DFT results

Crystal & Space group & System & Theory & Remark & Workfunction [eV] & measured \\
\hline
MoRu2Al & Fm-3m & (110) surface, 6.4 Å film & DFT (PBEsol) & - & 4.75 & - \\
Pt2Mo-type VNi$_2$ & Immm, orthorhombic & (100) slab, 6.3 Å film & DFT (PBEsol) & - & 4.48 & - \\
TaWS4 & Cm & sheet, 4 layers & PBE+D3(BJ) & - & 5.86 & - \\
Ta2WMo2 & Fmmm & (010) surface, 9.1 Å film & DFT-LDA & - & 4.57 & - \\
InSn & P6$_3$/mmc, hexagonal & (10$\bar{1}$0) slab, 12.0 Å film & r2SCAN meta-GGA & - & 4.08 & - \\
trigonal BaSi2 & P-3m1 & (11-20) surface, 8.2 Å film & DFT (PBEsol) & - & 2.92 & - \\
rhombohedral graphite (C) & R$\bar{3}$m, rhombohedral & isolated sheet, 4 layers & rev-vdW-DF2 & doubtful & 4.46 & C (bilayer graphene on H-terminated SiC, P63/mmc): work function 4.92 eV (few layers, 2 layers, frequency-modulated Kelvin probe force microscopy) \\
CaBi2 & Cmcm & (001) surface, 6.8 Å film & rSCAN & - & 4.07 & - \\
ordered Hf$_{0.5}$Ti$_{0.5}$SeTe & Pm, monoclinic & isolated sheet, 1 layer & r2SCAN+D3(BJ) & doubtful & 4.97 & - \\
Pt & - & (111) slab, about 14 Å thick, with Au for the outermost Pt & DFT (PBEsol) & - & 5.46 & - \\
BaAgNiP$_2$ & I$\bar{4}$m2, tetragonal & (100) slab, 4.1 Å film & DFT-LDA & - & 4.60 & - \\
PtCu$_2$ & P$\bar{3}$m1, trigonal & (11$\bar{2}$0) slab, 4.0 Å film & DFT (PBEsol) & - & 4.85 & - \\
InSb & - & (100) slab, about 12 Å thick & r2SCAN meta-GGA & - & 4.47 & - \\
NbW$_2$ & I4/mmm, tetragonal & (100) slab, 4.8 Å film & DFT (PBEsol) & - & 3.86 & - \\
ZrSi$_2$ & - & (001) slab, about 9 Å thick, with Ta for the outermost Zr & DFT (PBE) & - & 4.48 & - \\
HfNiSi & - & (110) film, about 10 Å thick (on the ordered crystal's own axes), with Pd for the outermost Hf & DFT (PBE) & - & 4.63 & - \\